Computed values

[r²SCAN+rVV10] tetragonal AgAuTe2 in I-42d, no. 122: calculated bandgap = 0.00 eV
[r2SCAN] tetragonal Ir16Mn10P3 in I4/mmm, no. 139: V/N = 13.8 A^3/atom
[r2SCAN] Na2TaNbO6 in R3: magnetic moment = 0.00 Bohr magnetons per atom
[r2SCAN] orthorhombic AlLiO6Si2 in Ibam, no. 72: ΔH_f = -3.03 eV per atom [lab value: AlLiO6Si2 (α-spodumene, C2/c): formation enthalpy = -3.162 eV/atom (298 K)]
[r2SCAN] rhodochrosite (MnCO3) in R-3c: ρ = 3.73 g/cc, cohesive energy = 5.61 eV per atom [lab value: density = 3.7 g/cm³ (rhombohedral, single crystal)]
[r2SCAN] rhombohedral CoFe3P2Zr in R3m, no. 160: V/N = 13.0 A^3/atom
[r²SCAN+D4] BiF5 in C2221: calculated bandgap = 2.65 eV
[r2SCAN] cubic LaLi2Mg in F-43m, no. 216: ρ = 2.75 g/cc, signed distance to the hull of all other phases (positive above) = 149 meV atom⁻¹, cohesive energy = 2.11 eV per atom, DOS(E_F) = 1.29 per eV per atom
[r2SCAN] cubic Ir2PaU in F-43m, no. 216: V/N = 18.2 A^3/atom
[PBE] hexagonal Os2PRe2 in P6_3/mmc, no. 194: rigidity modulus = 184 GPa, Young's modulus E = 468 GPa
[PBE] orthorhombic HO2Y in Pca2_1, no. 29: ΔH_f = -2.62 eV per atom
[r²SCAN+rVV10] orthorhombic CoS2Zn in Pna2_1, no. 33: ΔH_f = -0.71 eV per atom
[r2SCAN] orthorhombic Cl3CsSr in Imma, no. 74: ρ = 3.04 g/cc, signed distance to the hull of all other phases (positive above) = 1 meV atom⁻¹, cohesive energy = 3.91 eV per atom
[r2SCAN] tetragonal AuCsF2 in I4/mcm, no. 140: magnetic moment = 0.00 Bohr magnetons per atom
[r²SCAN+rVV10] orthorhombic Pd3Rb2S4 in Fmmm, no. 69: ρ = 4.74 g/cc, signed distance to the hull of all other phases (positive above) = -48 meV atom⁻¹, cohesive energy = 3.89 eV per atom
[PBE] monoclinic GeO4Sr2 in P2_1/m, no. 11: magnetic moment = 0.00 Bohr magnetons per atom
[r2SCAN] orthorhombic perovskite BaO3Pu: ΔH_f = -3.34 eV per atom [lab value: formation enthalpy = -1661 kJ/mol (a second-law value, by Knudsen-cell mass spectrometry)]
[PBE] cubic FeMoO4 in F-43m, no. 216: maximum local magnetic moment = 3.19 Bohr magnetons, saturation magnetization = 0.30 T, abs((N_↑ − N_↓)/(N_↑ + N_↓)) at E_F = 100 %, energy of the lowest non-ferromagnetic order relative to the ferromagnetic state = 40 meV per magnetic atom
[r2SCAN] cubic Na2ScTl in Fm-3m, no. 225: ΔH_f = 0.20 eV per atom
[r2SCAN] orthorhombic AgAs2Li3Mn in I2_12_12_1, no. 24: calculated minimum direct band gap = 1.47 eV
[r2SCAN] tetragonal CrInO6Te in P4_2nm, no. 102: bulk modulus K = 202 GPa
[r2SCAN] tetragonal MoNbTi in I4mm, no. 107: V/N = 16.7 A^3/atom
[PBE] Nb2VAu in Ama2: magnetic moment = 0.28 Bohr magnetons per atom
[HSE06] rhombohedral F3PbRb in R3c, no. 161: calculated bandgap = 5.15 eV
[r²SCAN+U] CaFe11O16 in Cm: ΔH_f = -1.74 eV per atom
[a study of an altermagnet's splitting in HSE06 (with r²SCAN+U's k-mesh correction)] orthorhombic MgMoO4V in C222_1, no. 20 (remark: from a coarse k-mesh): mean altermagnetic spin-splitting energy calculated with the HSE06 hybrid functional = 0.027 eV
[PBE] L21 Co2GeSc: maximum local magnetic moment = 0.63 Bohr magnetons, saturation magnetization = 0.23 T, abs((N_↑ − N_↓)/(N_↑ + N_↓)) at E_F = 90 %, energy of the lowest non-ferromagnetic order relative to the ferromagnetic state = 21 meV per magnetic atom
[HSE06] monoclinic Mn3Ni2O8 in C2/m, no. 12: calculated bandgap = 3.00 eV
[r²SCAN+U] LiLa2NiO6 in R-3: ρ = 6.57 g/cc, signed distance to the hull of all other phases (positive above) = 61 meV atom⁻¹, DOS(E_F) = 0.47 per eV per atom
[r²SCAN+rVV10] orthorhombic EuGa2Se4 in Cccm, no. 66 (remark: the magnetic order is undecided): maximum local magnetic moment = 6.90 Bohr magnetons, saturation magnetization = 0.45 T, abs((N_↑ − N_↓)/(N_↑ + N_↓)) at E_F = 89 %, energy of the lowest non-ferromagnetic order relative to the ferromagnetic state = 0.0 meV per magnetic atom
[r²SCAN+rVV10] rhombohedral As2Be4CaSi in R-3m, no. 166: rigidity modulus = 66.6 GPa, Young's modulus E = 158 GPa
[PBE] trigonal NiO6V2 in P-31m, no. 162: ρ = 4.81 g/cc, signed distance to the hull of all other phases (positive above) = 126 meV atom⁻¹, cohesive energy = 5.67 eV per atom